## MnP-type molybdenum monoarsenide [Pnma]
PBEsol results
remark: doubtful: two programs disagree under PBEsol
extinction coefficient at 589 nm: 2.243

## KBa2O6Cl [R-3m]
r2SCAN results
volume: 14.1 Å³ per atom

## LiSc2BiO6 [R3], under biaxial strain of -0.75% in the (0001) plane
HISS results
remark: doubtful
mean electron mass: 0.83 electron masses

## V2Al [Cmcm]
TM results
reflectance at 589 nm: 54.91 %
refractive index at 589 nm: 3.398
extinction coefficient at 589 nm: 3.286
refractive index at 193 nm: 1.621
extinction coefficient at 193 nm: 2.120

## SrSnTi2O6 [R3], constrained to the SrSnHf2O6 lattice
HSE06 results
calculated smallest direct gap: 2.924 eV
hole mass (harmonic mean over directions): 1.184 m_e

## Ca2LaPt2PdSn3 [Amm2]
r2SCAN results
density of states within about 0.2 eV of the Fermi level: 0.468 states/eV per atom
shear modulus (Hill average): 39.14 GPa
Young's modulus (Hill average): 102.2 GPa
Poisson's ratio (Hill average): 0.305
longitudinal speed of sound in a polycrystal: 4.007 km/s
transverse speed of sound in a polycrystal: 2.122 km/s

## GeP2O6F2 [P-3]
SevenNet-0+D3(BJ) (machine-learned potential) results
shear modulus (Hill average): 22.93 GPa
Young's modulus (Hill average): 49.87 GPa
elastic constant C11: 106.9 GPa
elastic constant C12: 0.78 GPa
elastic constant C13: 8.03 GPa
elastic constant C33: 11.79 GPa

## B2 TiAl [Pm-3m]
r2SCAN results
remark: doubtful: the cell is unstable against strain in DFT
elastic constant C11: 103.3 GPa
elastic constant C12: 129.2 GPa
elastic constant C44: 80.08 GPa

## Sn3Zr2SSe9 [P3m1], +3% uniaxial strain along [11-20]
r2SCAN+D3(BJ) results
volume: 26.0 Å³ per atom

## SnPt2S3Se3 [P3m1], under biaxial strain of -1.6% in the (0001) plane
rVV10 results
hole mass (harmonic mean over directions): 0.832 m_e
energy relative to the unstrained cell: 5.668 meV/atom
mean in-plane stress, positive in tension: -2.611 GPa

## C6H2B2Cl2O4 [P-1]
r2SCAN+D3(BJ) results
lattice constant a: 4.371 Å
lattice constant b: 6.744 Å
lattice constant c: 7.474 Å
density: 1.871 g/cm³
mean distance to the nearest neighbour: 1.348 Å
experiment: a = 4.411, b = 6.761, c = 7.515 Å (100 K, diffraction, on the paper's own axes)

## TlAgMnSnI6 [R3]
PBEsol+SOC results
largest spin moment on one atom: 4.319 μB
largest orbital moment on one atom, in size: 0.029 μB

## ZrS (zirconium monosulfide) [P63/mmc]
GFN1-xTB (tight binding) results
remark: doubtful: it relaxed to a cell whose proportions differ from the given one's by over 8%
volume: 20.2 Å³ per atom
experiment: ZrS (P4/nmm): volume 19.88 Å³/atom (diffraction)

## full-Heusler TiFe2Ge [Fm-3m]
PET-OMat-S (machine-learned potential) results
volume: 12.1 Å³ per atom

## Hf3Fe4Al [R-3m]
vdW-DF2 results
density of states within about 0.2 eV of the Fermi level: 0.823 states/eV per atom

## β-lutetium disilicate, pressure: 1.5 GPa
r2SCAN results
volume: 12.4 Å³ per atom
experiment: Lu2Si2O7 (C2/m) at ambient pressure: volume 12.51 Å³/atom (293 K, diffraction)

## RbKAuP [P21/m]
SevenNet-l3i5 (machine-learned potential) results
bulk modulus: 17 GPa

## ZnHg2S2Se [Cmc21], on the lattice of CdHg2S2Se
r2SCAN results
calculated band gap: 0.26 eV

## LaGdO3 (lanthanum gadolinium oxide) [P2/c]
PBEsol results
remark: without LO-TO splitting
top optical phonon: 540 cm⁻¹

## Mo4Se3Te5, sheet
LDA results
remark: doubtful
work function: 5.24 eV

## CsBiS2 [R3m]
PET-MAD-S 1.6 (machine-learned potential) results
shear modulus (Hill average): 20.72 GPa
Young's modulus (Hill average): 52.62 GPa
elastic constant C11: 63.11 GPa
elastic constant C12: 24.69 GPa
elastic constant C13: 23.58 GPa
elastic constant C33: 73.24 GPa

## Zn3Cu3S5Se [P1]
r2SCAN results
energy of formation: -0.55 eV per atom

## C7H5IO2 [P21]
r2SCAN+D3(BJ) results
mean electron mass: 4.13 electron masses

## SbN3 [R3]
MACE-MPA-0 (machine-learned potential) results
elastic constant C44: 25.89 GPa
Poisson's ratio (Hill average): 0.422
longitudinal speed of sound in a polycrystal: 4.579 km/s
transverse speed of sound in a polycrystal: 1.683 km/s
elastic Debye temperature: 233.9 K

## TiMnTe4 [P-3m1], ε_biax = +3% in the (0001) plane, all other strains zero
HSE06 results
net moment: 0.53 μB per atom

## L12 Pd3Sn
LAK results
energy of formation: -0.41 eV per atom

## Al4CN2S [I-42m]
HSE06 results
volume: 12.6 Å³ per atom

## VReFe4 [F-43m], ε_biax = +2% in the (001) plane, all other strains zero
r2SCAN results
remark: doubtful
net moment: 1.66 μB per atom

## LaBiO4 [C2/c], under uniaxial strain of +1% in the [010] direction
SOGGA11 results
calculated band gap: 1.77 eV

## MgSn4Te5 [I4/m]
MACE-MPA-0 (machine-learned potential) results
elastic constant C44: 12.26 GPa
Poisson's ratio (Hill average): 0.263
longitudinal speed of sound in a polycrystal: 3.223 km/s
transverse speed of sound in a polycrystal: 1.827 km/s
elastic Debye temperature: 191.0 K

## Mg2Hg2S3Se [R-3m]
PBEsol results
volume: 19.7 Å³ per atom

## Ba2Na2Te2Se [C2/m]
PBEsol results
volume: 36.5 Å³ per atom